Formula; Symmetry; Case; Method; Result; measured
VMo₂Mn intermetallic; F4̄3m; -; MACE-MPA-0 (machine-learned potential); lowest ω_opt(Γ) (< 0 if imaginary) 198.8 cm^-1; -
Ta₃Se (tantalum selenide); Pm3̄n; -; DFT-PBEsol; lowest ω_opt(Γ) (< 0 if imaginary) 85.21 cm^-1; -
Ag₅Cu₃ intermetallic; P4/mmm; +1.5% axial strain in the [110] direction; DFT-r2SCAN; lowest ω_opt(Γ) (< 0 if imaginary) 49.25 cm^-1; -
titanium; P6/mmm; +1.5% axial strain in the [0001] direction; DFT-PBEsol; lowest ω_opt(Γ) (< 0 if imaginary) 129.0 cm^-1; -
chalcopyrite MgSiP2; I-42d; -1% uniaxial strain along [110]; DFT-r2SCAN; "lowest ω_opt(Γ) (< 0 if imaginary) 130.8 cm^-1; average ε∞ 7.708; direction-averaged n(0) 2.776"; unstrained MgSiP2 (I-42d): electronic permittivity = 7.622 (single crystal, along c, ellipsometry)
Hg₂MgSSe₂; P3m1; -; DFT-PBEsol; lowest ω_opt(Γ) (< 0 if imaginary) -77.08 cm^-1; -
SrN₆ (strontium nitride); Fddd; at 7.5 GPa; PET-MAD-S 1.6 (machine-learned potential); lowest ω_opt(Γ) (< 0 if imaginary) -46.40 cm^-1; -
Ti₂MgO₄ spinel; Fd3̄m; (110) in-plane biaxial strain of +1%; DFT-r2SCAN; lowest ω_opt(Γ) (< 0 if imaginary) 182.1 cm^-1; -